DFT results

| formula | space group | case | measured | method | average volume per atom [Å³ per atom] |
|---|---|---|---|---|---|
| Li₄Na₂HgPb | P4/mmm | (001) biaxial strain, ε = +1.6% | - | SCAN | 21 |
| Si₅Ge₇ | C2 | - | - | DFT-PBEsol | 19 |
| Ge₂SbGaTe₅ | P3m1 | - | - | rev-vdW-DF2 | 28 |
| NiCuAl₂ | P4/mmm | (001) biaxial strain, ε = +4.5% | - | PET-OMAD-S (machine-learned potential) | 13 |
| antimony trioxide (Sb₂O₃) | P3̄m1 | 3 GPa | Sb2O3 (Fd-3m) at ambient pressure: volume 17.10 Å³/atom (diffraction) | DFT-PBE | 14 |
| SnSi₂O₆ | C2 | 6 GPa | - | DFT-PBE | 13 |
| HfVO4 | Pc | - | - | DFT-PBEsol | 10 |
| CsRbSr₂I₆ | P4/mmm | 2 GPa | - | PET-MAD-S 1.6 (machine-learned potential) | 47 |